Calculated properties

CaMo$_3$P (R$\bar{3}$m); r2SCAN; magnetic moment: 0.00 μB/atom
CdIn$_2$SnSb$_4$ (Pmn2$_1$); r²SCAN+rVV10; density: 5.70 g/cm³; energy above competing phases: 10 meV/atom; cohesive energy: 2.78 eV/atom
Mn(SO$_4$)$_2$ (P$\bar{3}$); r²SCAN+U+rVV10; shear modulus: 37 GPa; Young's modulus: 83 GPa
Cu$_2$FeAlO$_5$ (Pna2$_1$); r²SCAN+U; volume: 9.8 Å³/atom
beta-MnGa$_2$S$_4$; HSE06; calculated band gap: 3.24 eV [lab value: MnGa2S4 (I-4): band gap 3.47 eV (single crystal, in the basal plane, spectroscopic ellipsometry)]
FePd$_2$Ge$_3$ (Pnma); PBEsol; bulk modulus: 149 GPa
Sr$_2$Nb$_5$O$_9$ (P4/mmm); r2SCAN; volume: 13.0 Å³/atom [lab value: volume 12.90 Å³/atom (293 K, diffraction)]
V$_4$C$_3$ (I4/mmm); r2SCAN; largest atomic moment: 0.46 μB; magnetisation: 0.00 T; size of the spin polarisation at Fermi level: 0.00 %; lead of parallel spins over the best other order: -5.5 meV per magnetic atom
ZrOS (Pnma); r2SCAN; density: 5.20 g/cm³; energy above competing phases: 128 meV/atom; cohesive energy: 6.50 eV/atom [lab value: ZrOS (phase not stated): density 4.87 g/cm³]
MgVCrCuZnSn (C2/m); r2SCAN; calculated band gap: 0.00 eV
AgBi$_2$SbO$_6$ (Pc); r²SCAN+rVV10; volume: 14.3 Å³/atom
Sc$_3$InN$_4$ (Pm$\bar{3}$m); r2SCAN; density: 5.41 g/cm³; energy above competing phases: 89 meV/atom; cohesive energy: 5.77 eV/atom
KMn$_4$As$_3$ (P4/mmm); r2SCAN; magnetic moment: 0.00 μB/atom
ZrNb$_2$O$_7$ (C2/c); r²SCAN+rVV10; volume: 12.2 Å³/atom
Mg$_7$MnV$_2$O$_{10}$ (C2/m); r²SCAN+U; bulk modulus: 169 GPa
PdGaS3 (P2/c); r²SCAN+rVV10; magnetic moment: 0.00 μB/atom